Computed values

Crystal  Symmetry  Case  Theory  Remark  Result  expt.
TlIrTe2  P-3m1  -  DFT (PBEsol)  -  electronic density of states near the Fermi level (within about 0.2 eV) 0.279 states/eV per atom; average Fermi velocity 4.771 10⁵ m/s; shear modulus (VRH average) 23.61 GPa; Young's modulus (Voigt–Reuss–Hill average) 62.18 GPa; C11 102.8 GPa; C12 49.46 GPa  -
trigonal Ga6N4PAs  P3m1  -  PET-OMAD-S (machine-learned potential)  -  lowest zone-centre optic mode frequency (negative when imaginary) 54.80 cm-1  -
tetragonal GeSi2  I41/amd  -2% [100] uniaxial strain  DFT (r2SCAN)  -  unit-cell edge length c 16.60 Å; ρ_calc 3.457 g cm⁻³; avg. NN distance rNN 2.360 Å; shortest Si–neighbor distance in the first coordination shell 2.342 Å; largest Si–ligand distance in the first coordination shell 2.395 Å; mean strain normal to the load axis 0.393 %  -
HSbS2  C2/m  +2.4% biaxial strain in the (010) plane  DFT-LDA  -  cell volume per atom 20 Å³ per atom  -
GaAl4Sb5  R3m  -  DFT (r2SCAN)  doubtful  c-axis lattice thermal conductivity at 300 K 28.81 W/m·K  -
orthorhombic In2SbPS6  Pmn21  -  PET-OMAD-S (machine-learned potential)  -  cell volume per atom 23 Å³ per atom  -
Co3PtN  Pm-3m  -  BEEF-vdW  -  formation energy 0.0 eV atom⁻¹  -
rhombohedral Mo3N  R-3c  lattice parameters set to Ti3N values  HISS  -  computed band gap 0.0 eV  -
orthorhombic InGaPAs  Pmm2  -  LAK  -  cell volume per atom 25 Å³ per atom  -
cubic La4SeO3  Pm-3m  -  HSEsol  -  computed band gap 0.0 eV  -
Nb2CoNi3Si4  C222  -  vdW-DF-C09  -  electronic density of states near the Fermi level (within about 0.4 eV) 0.601 states/eV per atom; spin polarisation of the electronic states near the Fermi level -0.32 %; largest atomic spin magnetic moment 0.395 μB  -
monoclinic Mg2CdSe3  Cc  -  revTPSS  doubtful: it includes the strain energy of another functional's geometry  formation energy -1.1 eV atom⁻¹  -
NaRhTe2  R-3m  -  DFT (r2SCAN)  -  lowest zone-centre optic mode frequency (negative when imaginary) 96.48 cm-1  -
monoclinic MgZn2Se2Te  Cm  -  DFT (r2SCAN)  -  formation energy -0.9 eV atom⁻¹  -
tetragonal BaSe3  P-421m  lattice parameters set to BaTe3 values  hybrid DFT (HSE06)  -  computed minimum direct energy gap 1.877 eV  unstrained BaSe3 (P-421m): smallest direct gap 1.7 eV (powder, optical absorption edge)
TaRh2Cu  P4/mmm  -  PET-OMat-S (machine-learned potential)  without LO-TO splitting  ω_max(Γ) 221 cm-1  -
HfW2MoSi4  Pm  -  DFT (PBEsol)  -  formation energy -0.3 eV atom⁻¹  -
ZnCd4S2Se3  R3m  -2% biaxial strain in the (0001) plane  PET-OMAD-S (machine-learned potential)  without LO-TO splitting  ω_max(Γ) 300 cm-1  -
rhombohedral P2SSe2  R-3m  lattice parameters set to As2SSe2 values  N12  -  electronic density of states near the Fermi level (within about 0.2 eV) 0.153 states/eV per atom  -
orthorhombic Hf2CoSn3  Cmmm  -  PBEsol+DMFT  -  largest screened d-shell local moment in the paramagnetic phase 0.515 μB; largest instantaneous d-shell magnetic moment 1.511 μB; QP mass enhancement 1.365  -
cubic Ba2HfPtO6  Fm-3m  -  rSCAN  -  cell volume per atom 14 Å³ per atom  -
TaTi2  Cmmm  -  PET-OMat-S (machine-learned potential)  -  cell volume per atom 17 Å³ per atom  -
tetragonal FeIr3  I4/mmm  -  DFT (r2SCAN)  -  cell volume per atom 14 Å³ per atom  -
rhombohedral HfSeH2  R-3m  -  DFT-LDA  -  computed minimum direct energy gap 0.702 eV  -